CaCu5-type GdFe5 (P6/mmm): calculated and measured properties

Volume
- calculated, r2SCAN: 15.13 Å³/atom
- lab: 14.36 Å³/atom (diffraction)

Net moment
- calculated, r2SCAN: 0.847 μB/atom
- lab: 0.833 μB (saturation moment per atom, hexagonal)